DFT results

Within PBEsol, ordered Zr0.4Ti0.6N (space group R-3m, #166) ((0001) biaxial strain, ε = +3%) is found to have a lattice parameter a of 3.174 Å, a lattice parameter c of 36.75 Å, a theoretical density of 6.154 g/cm³, a ⟨dNN⟩ of 2.187 Å, a shortest bond length from N to its first coordination sphere of 2.156 Å and a maximum distance from N to its first-shell neighbors of 2.257 Å.

Within PBE, ordered Sn0.5Ge0.25Si0.25 (space group Pmm2, #25) is found to have a lattice parameter a of 4.287 Å, a lattice constant b of 4.342 Å, a lattice parameter c of 6.182 Å, a theoretical density of 4.880 g/cm³ and a ⟨dNN⟩ of 2.586 Å.

Within PBEsol, In4Ga2PAs5 (space group P3m1) (at 3 GPa) is found to have a lattice parameter a of 4.117 Å, a lattice parameter c of 20.25 Å, a theoretical density of 5.610 g/cm³, a ⟨dNN⟩ of 2.490 Å, a shortest bond length from Ga to its first coordination sphere of 2.330 Å and a maximum distance from Ga to its first-shell neighbors of 2.487 Å.

Nb2WMoO8 (space group C2/m, #12) ((100) biaxial strain, ε = +2.4%) was studied in PBE, where its lattice parameter a equals 9.645 Å, its lattice constant b equals 5.783 Å, its lattice parameter c equals 5.092 Å, its theoretical density equals 6.942 g/cm³, its ⟨dNN⟩ equals 2.018 Å and its shortest bond length from Mo to its first coordination sphere equals 2.023 Å.

Within PBE+D3(BJ), SnO (space group Cmc2_1, #36) (P = 1.5 GPa) is found to have a lattice parameter a of 4.594 Å, a lattice constant b of 5.004 Å, a lattice parameter c of 11.62 Å, a theoretical density of 6.702 g/cm³, a ⟨dNN⟩ of 2.164 Å and a shortest bond length from O to its first coordination sphere of 2.164 Å. In the lab, SnO (Cmc21) shows a = 5, b = 5.72, c = 11.12 Å (diffraction, on the paper's own axes). In the lab, SnO (tetragonal, PbO (red) type, P4/nmm) at ambient pressure shows a density of 6.25 g/cm³.

Within PBEsol, InGa2N3 (space group P3m1, #156) (-2.4% uniaxial strain parallel to [1-100]) is found to have a lattice parameter a of 3.240 Å, a lattice parameter c of 8.159 Å, a theoretical density of 6.526 g/cm³, a ⟨dNN⟩ of 1.962 Å, a shortest bond length from N to its first coordination sphere of 1.914 Å and a maximum distance from N to its first-shell neighbors of 2.163 Å.

LiMnNBr (space group P-6m2) (at 4 GPa) was studied in PBE+D3(BJ), where its lattice parameter a equals 3.022 Å, its lattice parameter c equals 12.05 Å, its theoretical density equals 5.427 g/cm³, its ⟨dNN⟩ equals 2.226 Å and its ⟨dNN⟩ (Mn site, 6-fold coordination) equals 2.323 Å.

GeSi13 (space group R3m) (+2.4% biaxial strain in the (0001) plane) was studied in PBEsol, where its lattice parameter a equals 3.945 Å, its lattice parameter c equals 65.34 Å, its theoretical density equals 2.477 g/cm³, its ⟨dNN⟩ equals 2.361 Å, its shortest bond length from Ge to its first coordination sphere equals 2.405 Å and its maximum distance from Ge to its first-shell neighbors equals 2.411 Å.